Simulation summary

Task: estimate the r2SCAN result for yttrium dialuminide (P6₃/mmc).
Answer: theoretical VBM–CBM gap 0.0 eV
Experiment gives YAl2 (Fd-3m) a band gap of 0 eV (a metal, no gap).

Task: estimate the HSE06 result for MgRe2N4 (Cmm2).
Answer: theoretical VBM–CBM gap 1.0 eV

Q: What does HSE06 give for Hf2CI2 (P21/m)?
A: The theoretical VBM–CBM gap is 0.0 eV.

Q: What does r2SCAN give for ZnSi₃C₂N₂ (P4̄m2)?
A: The theoretical VBM–CBM gap is 2.3 eV.

Q: What does HSE06 give for MgPdBr₆ (P3̄1c)?
A: The theoretical VBM–CBM gap is 2.0 eV.

Q: What does GW (G₀W₀@r2SCAN) give for α-zinc pyrovanadate?
A: The theoretical VBM–CBM gap is 4.6 eV.

Q: What does HSE06 give for Cu₂Si₂O₅ (Ccc2)?
A: The theoretical VBM–CBM gap is 3.5 eV.

Task: estimate the HSE06 result for NaTaN₂ (P4₁2₁2).
Answer: theoretical VBM–CBM gap 3.3 eV